Calculated properties

HSE predicts that BaH$_{2}$ [Fm$\bar{3}$m, cubic] has a calculated energy band gap of 2.27 eV.
r²SCAN predicts that Ti3Re [Fm-3m] has a calculated energy band gap of 0.00 eV.
HSE gives InPS$_{4}$ [I$\bar{4}$, tetragonal] a calculated energy band gap of 3.49 eV. In experiments on it, the band gap is 3.44 eV.
an optimally tuned hybrid with spin-orbit coupling predicts that Li$_{2}$TiGeO$_{5}$ [P$\bar{1}$, triclinic] has a calculated energy band gap of 5.22 eV.
HSE gives SnI2 [P-3m1] a calculated energy band gap of 2.33 eV. Experimentally, SnI2 (C2/m) has a band gap of 2.4 eV.
HSE predicts that NaZn$_{2}$AlSe$_{4}$ [R$\bar{3}$m, rhombohedral] has a calculated energy band gap of 2.66 eV.
r2SCANh predicts that InHfTaO$_{6}$ [P$\bar{1}$, triclinic] has a calculated energy band gap of 4.59 eV.
HSE predicts that LiAl$_{2}$NbO$_{6}$ [R3, rhombohedral] has a calculated energy band gap of 5.31 eV.
r2SCAN+rVV10 predicts that In$_{2}$AlI$_{7}$ [P1, triclinic] has a calculated energy band gap of 2.34 eV.
r²SCAN predicts that AuSnF$_{8}$ [C2/m, monoclinic] has a calculated energy band gap of 1.18 eV.
HSE predicts that Li$_{2}$BeGeO$_{4}$ [I$\bar{4}$, tetragonal] has a calculated energy band gap of 6.53 eV.
GW (G0W0@r2SCAN) predicts that Cs$_{3}$LiSn$_{4}$ [P$\bar{4}$m2, tetragonal] (start: r²SCAN) has a calculated energy band gap of 1.02 eV.
HSE predicts that TlPt$_{2}$S$_{3}$ [P$\bar{3}$m1, trigonal] has a calculated energy band gap of 1.20 eV.
HSE predicts that PbNiBr$_{6}$ [P4$_{2}$/m, tetragonal] has a calculated energy band gap of 1.14 eV.
HSE gives Cs$_{3}$ZnP$_{2}$H [Cm, monoclinic] a calculated energy band gap of 1.86 eV.
r2SCAN+rVV10 gives Li$_{7}$Pr$_{2}$C [P4/nmm, tetragonal] (remark: 4f levels left out) a calculated energy band gap of 0.00 eV.